AgS2 (P2/c, monoclinic), neutral S vacancy defect (site 2 of 2), 24-atom cell
functional: DFT (r2SCAN)
theoretical widest gap near the Fermi level: 1.183 eV
theoretical gap between filled and empty levels: 0.000 eV

CdZn3S3Se (P3m1, trigonal), neutral O interstitial defect, 32-atom cell
functional: PBE0@PBE
theoretical widest gap near the Fermi level: 2.462 eV
theoretical gap between filled and empty levels: 2.462 eV

K2H6SnO6 (R-3, rhombohedral), substitutional Ca impurity at the K site, 1 in 8
functional: hybrid DFT (HSE06)
theoretical widest gap near the Fermi level: 5.198 eV
theoretical gap between filled and empty levels: 0.000 eV

In2SnO5 (Cmcm, orthorhombic)
functional: PBE0
theoretical widest gap near the Fermi level: 3.709 eV
theoretical gap between filled and empty levels: 3.709 eV

Ga3AlSeTe5 (Cm, monoclinic)
functional: MN12-SX
theoretical widest gap near the Fermi level: 1.265 eV
theoretical gap between filled and empty levels: 1.265 eV

Mo4S7Te (Cm, monoclinic), neutral Te-on-S antisite (site 5 of 7), 24-atom cell
functional: optB88-vdW
theoretical widest gap near the Fermi level: 0.717 eV
theoretical gap between filled and empty levels: 0.717 eV

SrCaAg2As2 (P-3m1, trigonal), neutral As-on-Ag antisite, 24-atom cell
functional: HISS
theoretical widest gap near the Fermi level: 0.548 eV
theoretical gap between filled and empty levels: 0.548 eV

BaCF (C2/m, monoclinic), substitutional P impurity at the C site, 1 in 8
functional: hybrid DFT (HSE06)
theoretical widest gap near the Fermi level: 2.363 eV
theoretical gap between filled and empty levels: 0.762 eV
net spin moment of the cell: 1 μB
largest spin moment on one atom: 0.224 μB

Ga7AlP2As6 (R3m, rhombohedral), substitutional In impurity at the Ga site (site 4 of 7), 1 in 21
functional: hybrid DFT (HSE06)
theoretical widest gap near the Fermi level: 1.686 eV
theoretical gap between filled and empty levels: 1.686 eV

CuGaCl2I2 (P1, triclinic), substitutional Se impurity at the Cl site (site 1 of 2), 1 in 12
functional: DD-r²SCANH
remark: doubtful
theoretical widest gap near the Fermi level: 2.810 eV

SrAl4O7 (C2/c)
functional: HISS
theoretical widest gap near the Fermi level: 6.516 eV
theoretical gap between filled and empty levels: 6.516 eV
experimental value: SrAl4O7 (C2/c): optical gap = 5.11 eV (powder, doped with 15% Dy3+, combustion synthesis, UV absorption)

Y2Sc4AlN7 (R-3m, rhombohedral)
functional: hybrid DFT (HSE06)
theoretical widest gap near the Fermi level: 1.010 eV
theoretical gap between filled and empty levels: 1.010 eV

YScO4 (Cm, monoclinic), substitutional Ti impurity at the Y site, 25% Ti
functional: HISS
theoretical widest gap near the Fermi level: 2.661 eV
theoretical gap between filled and empty levels: 0.000 eV
net spin moment of the cell: 1 μB
largest spin moment on one atom: 0.212 μB

AgBiOSe (P4/nmm, tetragonal), neutral Se vacancy defect, 32-atom cell
functional: hybrid DFT (HSE06)
theoretical widest gap near the Fermi level: 0.811 eV
theoretical gap between filled and empty levels: 0.811 eV
experimental value: undoped AgBiOSe (P4/nmm): band gap = 0.96 eV (powder, optical characterization)

In2Al2P3As (Cmm2)
functional: r²SCANh
theoretical widest gap near the Fermi level: 2.075 eV
theoretical gap between filled and empty levels: 2.075 eV

La2Se3 (P21/m)
functional: DFT (PBEsol)
theoretical widest gap near the Fermi level: 0.653 eV
theoretical gap between filled and empty levels: 0.653 eV
experimental value: La2Se3 (I-43d): band gap = 2.3 eV

K2YScTe4 (P2/m), neutral K vacancy (site 2 of 2), 32-atom cell
functional: hybrid DFT (HSE06)
remark: doubtful: a missing or small moment may come from starting with too little spin, or none
theoretical widest gap near the Fermi level: 1.738 eV
theoretical gap between filled and empty levels: 0.000 eV

NiAs-type BaO, substitutional P impurity at the O site, 1 in 24
functional: PBEsol0
theoretical widest gap near the Fermi level: 2.087 eV
theoretical gap between filled and empty levels: 2.087 eV
net spin moment of the cell: 1 μB
largest spin moment on one atom: 0.629 μB
experimental value: undoped BaO (rocksalt, Fm-3m): band gap = 4.0 eV

Cd2ZnS2Se (Cm, monoclinic)
functional: hybrid DFT (HSE06)
theoretical widest gap near the Fermi level: 1.907 eV
theoretical gap between filled and empty levels: 1.907 eV

NaScAg2Cl6 (R3)
functional: CAM-B3LYP
theoretical widest gap near the Fermi level: 7.646 eV
theoretical gap between filled and empty levels: 7.646 eV

BeZnSe2 (P-4m2, tetragonal), neutral Zn vacancy defect, 32-atom cell
functional: MN12-SX
remark: doubtful: a hybrid seldom loses a moment, so this one has probably kept a false state from its start
theoretical widest gap near the Fermi level: 3.257 eV
theoretical gap between filled and empty levels: 0.000 eV
net spin moment of the cell: 0.000 μB
largest spin moment on one atom: 0.000 μB

Zr2N2O (I4/mmm), neutral Zr interstitial, 25-atom cell
functional: hybrid DFT (HSE06)
remark: doubtful: the moment doesn't fit the electron count, so bands are partly filled on this k-mesh
theoretical widest gap near the Fermi level: 1.695 eV
theoretical gap between filled and empty levels: 0.000 eV
net spin moment of the cell: 1.5 μB
largest spin moment on one atom: 0.470 μB

NaCaClBr2 (Cmcm, orthorhombic), substitutional Te impurity at the Br site, 1 in 12
functional: SCAN0
remark: doubtful
theoretical widest gap near the Fermi level: 3.055 eV

M-type LuTaO4 (C2/c, monoclinic), substitutional Cd impurity at the Lu site, 1 in 4
functional: DD-RSH-CAM
theoretical widest gap near the Fermi level: 4.445 eV
net spin moment of the cell: 1 μB
largest spin moment on one atom: 0.456 μB